- Nb2N [P42/mnm]: r²SCAN+SOC cell volume per atom 13.7 Å³ per atom
- AlSr2O3H [I4mm], +1.5% biaxial strain in the (110) plane: PBEsol (remark: without LO-TO splitting) highest Γ-point phonon frequency 886 cm^-1
- TaWTe4 [R3m]: TM computed bandgap 0.00 eV
- ZnCdMg2O4 [R3m]: PBEsol E_form -1.96 eV per atom
- Mg3STe2 [Imm2]: PBEsol E_form -1.00 eV per atom
- open-framework Si (Si24) [Cmcm], -0.5% biaxial strain in the (010) plane: EDIP (force field) cell volume per atom 22.2 Å³ per atom; vs lab value: unstrained Si (Fd-3m): volume 20.02 Å³/atom (298 K, diffraction)
- Al3BAs3Sb [P3m1]: r²SCAN+SOC cell volume per atom 22.2 Å³ per atom
- Al3Cu [P4/nmm]: PET-OMat-S (machine-learned potential) cell volume per atom 14.9 Å³ per atom
- W2STe3 [P-3m1]: r²SCAN+rVV10 calculated density 9.180 g/cm³, ⟨dNN⟩ 2.625 Å, unit-cell parameter a 3.438 Å, lattice parameter c 27.65 Å, average nearest-neighbor distance at the 6-coordinate W site 2.647 Å
- SrAu2GaSn [Imm2]: PET-MAD-S 1.6 (machine-learned potential) E_form -0.58 eV per atom
- ZnSbP [I212121]: vdW-DF3-opt2 (remark: doubtful: it includes the strain energy of another functional's geometry) E_form -0.02 eV per atom
- CuLuSrSe3 [Cmcm]: r2SCAN E_form -1.76 eV per atom